{"compound": "SrCuBi", "space_group": "P6_3/mmc, No. 194", "system": "compare: mixture", "method": "DFT (LDA)", "LDA equilibrium volume [Å3/atom]": 25.66, "E_form calculated within the LDA [eV per atom]": -0.563}
{"compound": "TaOs3SiB", "space_group": "P-62m", "system": "compare: mixture", "method": "DFT (LDA)", "LDA equilibrium volume [Å3/atom]": 12.43, "E_form calculated within the LDA [eV per atom]": -0.427}
{"compound": "CrBO3", "space_group": "Pnma", "system": "compare: structure", "method": "DFT (LDA)", "LDA equilibrium volume [Å3/atom]": 8.50, "E_form calculated within the LDA [eV per atom]": -2.367, "highest LDA on-site magnetic moment [μB]": 2.23, "measured": "CrBO3 (R-3c): volume = 8.59 Å³/atom (diffraction)"}
{"compound": "CsK2Sb", "space_group": "Fm-3m", "system": "compare: elements", "method": "DFT (LDA)", "LDA equilibrium volume [Å3/atom]": 36.19, "E_form calculated within the LDA [eV per atom]": -0.496}
{"compound": "LaAuGe", "space_group": "P63mc", "system": "compare: elements", "method": "DFT (LDA)", "LDA equilibrium volume [Å3/atom]": 22.39, "E_form calculated within the LDA [eV per atom]": -0.909, "measured": "volume = 23.45 Å³/atom (diffraction)"}
{"compound": "NdSmO3", "space_group": "Cmc2_1, No. 36", "system": "compare: mixture", "method": "DFT (LDA)", "remark": "4f levels left out", "LDA equilibrium volume [Å3/atom]": 14.73, "E_form calculated within the LDA [eV per atom]": -3.663}
{"compound": "Sr(OH)2·H2O", "space_group": "Pm, No. 6", "system": "compare: structure", "method": "DFT (LDA)", "LDA equilibrium volume [Å3/atom]": 8.73, "E_form calculated within the LDA [eV per atom]": -1.795, "measured": "Sr(OH)2(H2O) (Pmc21): formation enthalpy = -302.3 kcal/mol, or -1.639 eV/atom (298 K)"}